Task: estimate the r2SCAN+U result for KNi2F6 (Fm-3m).
Answer: net moment 0.33 μB/atom

As measured, Co0.5Zn0.5Fe2O4 (alloy, Fd-3m) has a saturation moment per atom of 0.8286 μB (nanostructure, 4 K, VSM to 10 T).
Task: estimate the r2SCAN+U result for ZnCoFe4O8 (No. 216).
Answer: net moment 1.21 μB/atom

Q: What does DFT-r2SCAN give for TmMg8 (P-31m) (remark: 4f moments left out)?
A: The net moment is 0.00 μB/atom.

Task: estimate the DFT-PBE result for ThFeNi2Pt2 (No. 65).
Answer: net moment 0.58 μB/atom

Experiment gives VFe (CuZn type, Pm-3m) a saturation moment per atom of 0.49 μB (0 K, ordered state).
Task: estimate the DFT-r2SCAN result for VFe (No. 129).
Answer: net moment 0.00 μB/atom

Task: estimate the DFT-r2SCAN result for VCoB (No. 62).
Answer: net moment 0.15 μB/atom

Q: What does DFT-r2SCAN give for KRh3PbS2 (No. 166)?
A: The net moment is 0.00 μB/atom.

Task: estimate the DFT-PBE result for rock-salt lanthanum bismuthide.
Answer: net moment 0.00 μB/atom

Task: estimate the r2SCAN+D4 result for (C2H8N)2(Br2)Br2 (No. 53).
Answer: net moment 0.00 μB/atom

Q: What does DFT-r2SCAN give for Li2Mn4Au3 (No. 38)?
A: The net moment is 0.00 μB/atom.

Q: What does DFT-r2SCAN give for Mn2Fe2Rh4B (No. 123)?
A: The net moment is 1.79 μB/atom.

Q: What does DFT-r2SCAN give for LuBi(BO3)2 (R-3)?
A: The net moment is 0.00 μB/atom.

Task: estimate the r2SCAN+U result for weberite Na2NiCrF7 (remark: the magnetic order is undecided).
Answer: net moment 0.09 μB/atom

Task: estimate the HSEsol result for Cs2LiNbS4 (P-1).
Answer: net moment 0.00 μB/atom

Task: estimate the DFT-PBE result for KRhSe2 (No. 166).
Answer: net moment 0.00 μB/atom

Q: What does DFT-HSE06 give for Cu3ScS3 (No. 148)?
A: The net moment is 0.00 μB/atom.

Task: estimate the r2SCAN+rVV10 result for BeSiTe3 (No. 54).
Answer: net moment 0.00 μB/atom

Task: estimate the r2SCAN+rVV10 result for CaTi(BO3)2 (No. 148).
Answer: net moment 0.00 μB/atom

Q: What does DFT-r2SCAN give for Ge(SeO3)2 (Pa-3)?
A: The net moment is 0.00 μB/atom.

Q: What does r2SCAN+rVV10 give for LiAuCl2 (No. 166)?
A: The net moment is 0.00 μB/atom.

Task: estimate the r2SCAN+U+rVV10 result for Cr2VO6 (No. 33).
Answer: net moment 0.56 μB/atom

Q: What does DFT-r2SCAN give for AgAuCd2 (Fm-3m)?
A: The net moment is 0.00 μB/atom.

Task: estimate the DFT-r2SCAN result for Re4CoSi (I422).
Answer: net moment 0.00 μB/atom

Task: estimate the DFT-PBE result for Zr3GeO8 (No. 121).
Answer: net moment 0.00 μB/atom

In the lab, SmFeO3 (Pnma) shows a saturation moment per atom of 0.0082 μB (orthoferrite, in a saturating field, weak ferromagnetic moment of canted antiferromagnet).
Q: What does r2SCAN+U give for orthoferrite SmFeO3 (Pnma) (remark: 4f moments left out)?
A: The net moment is 0.00 μB/atom.

Task: estimate the DFT-r2SCAN result for Li3Hf4As5 (P-3m1).
Answer: net moment 0.00 μB/atom

Q: What does DFT-r2SCAN give for yttrium oxyfluoride (No. 74)?
A: The net moment is 0.00 μB/atom.

Task: estimate the DFT-r2SCAN result for Y2Zn2In (No. 127).
Answer: net moment 0.00 μB/atom

Task: estimate the DFT-PBE result for zinc(II) hydroxide (No. 19).
Answer: net moment 0.00 μB/atom

Q: What does DFT-PBE give for copper monosulfide (No. 59)?
A: The net moment is 0.00 μB/atom.

Task: estimate the r2SCAN+D4 result for arsenic trihydride (No. 198).
Answer: net moment 0.00 μB/atom

Task: estimate the r2SCAN+rVV10 result for AgHg2O2Cl (P6222).
Answer: net moment 0.00 μB/atom